Cu₂TiO₄ (space group P2₁/c, #14) by r²SCAN => volumetric mass density 5.02 g/cm^3, cohesive energy Ec 5.19 eV atom⁻¹
ZnMoN₂ (space group R3m, #160) by r²SCAN => shear modulus G 117 GPa, elastic modulus (E) 305 GPa
TiV₂S₇ (space group P2₁/m, #11) by r2SCAN+rVV10 => volumetric mass density 3.38 g/cm^3, formation energy with respect to competing phases 25 meV atom⁻¹, cohesive energy Ec 4.71 eV atom⁻¹, DOS(EF) 0.19 per eV per atom
MnHf2MoN2 (space group Pmma), double counting: following, bands: pbesol, kelvin: 600 by PBEsol+DMFT at 600 K => proportion of states on the magnetic ions at the poorer edge of the DMFT band gap, defined as 0 if the gap is absent or set by a broad band 0.00 %
Y3MnO6 (space group C2/c) by r2SCAN+U => V/N 13.1 Å^3/atom
Co₂Hf₂NbN₅ (space group P1, #1) by r²SCAN => calculated band gap 0.47 eV
Mg₂TiVN₄ (space group I-4m2, #119), double counting: fixed, bands: r2scan, kelvin: 600 by r2SCAN+DMFT at 600 K with a fixed double counting, paramagnetic => Eg (DMFT, paramagnetic) 0.0 eV, DFT+DMFT mass enhancement factor 1.44, maximum single-axis long-lived local moment of the paramagnetic phase from DMFT 0.47 μB, largest instantaneous local magnetic moment along one axis from DMFT 1.68 μB
InSn₃Sb (space group R-3m, #166) by r2SCAN+rVV10 => V/N 34.9 Å^3/atom
Co₈AlSi₄ (space group R-3m, #166), u: 6.9, double counting: fixed, bands: pbesol, kelvin: 600 by PBEsol+DMFT at 600 K with U = 6.9 eV and a fixed double counting, paramagnetic => Eg (DMFT, paramagnetic) 0.0 eV, DFT+DMFT mass enhancement factor 1.95, Sommerfeld coefficient γ per formula unit from DMFT 102.3 mJ/(mol K²), maximum single-axis long-lived local moment of the paramagnetic phase from DMFT 0.87 μB, largest instantaneous local magnetic moment along one axis from DMFT 1.57 μB
Pd₈Pb (space group I4/mmm, #139) by r2SCAN with the coupling to phonons => Sommerfeld constant γ from r2SCAN 32.74 mJ/(mol K²)
Bi₂Mn₂O₃S₂ (space group I4/mmm, #139) by r2SCAN+rVV10 => net magnetization 0.00 μB/atom
InTiO (space group P-1, #2) by r²SCAN => volumetric mass density 6.56 g/cm^3, cohesive energy Ec 5.12 eV atom⁻¹, DOS(EF) 0.22 per eV per atom
MnScTiO₅ (space group Cc, #9) by r2SCAN+U => volumetric mass density 4.25 g/cm^3, formation energy with respect to competing phases 57 meV atom⁻¹
SrHf₂CoP₄ (space group P6₃mc, #186) by r²SCAN => net magnetization 0.00 μB/atom
ScCrF₅ (space group P2₁/c, #14) by r2SCAN+U => formation energy from the elements -3.58 eV atom⁻¹
(101) Sm₄AsS₃ surface (space group C2/m, #12) by r²SCAN => work function 2.43 eV
SnS₃ (space group P2₁/m, #11) by r2SCAN+rVV10 => V/N 25.0 Å^3/atom
(150) Ba₂NiAs₂ surface (space group Cmcm, #63), spin polarization neglected by r²SCAN (remark: perhaps lowered by a distortion) => surface energy per unit area 0.44 J/m²
InGaTiO₅ (space group Pnma, #62) by r²SCAN => formation energy from the elements -2.38 eV atom⁻¹
Mg₅(BO₃)₃F (space group Pnma, #62) by r²SCAN => net magnetization 0.00 μB/atom
TlLaTe₂ (space group Fm-3m, #225) by HSE06 => calculated band gap 1.04 eV
NiW₂O₆ (space group Immm, #71) by r2SCAN+U => net magnetization 0.00 μB/atom
CaV4CoInSi (space group Pmm2) by r²SCAN => V/N 17.0 Å^3/atom
HfTiO₄ (space group P2₁/c, #14) by r2SCAN+U => formation energy from the elements -3.58 eV atom⁻¹ [lab value: HfTiO4 (orthorhombic alpha-PbO2 type, disordered, Pbcn): formation enthalpy = -2034 kJ/mol (powder, 298 K, oxide-melt solution calorimetry with tabulated oxide enthalpies)]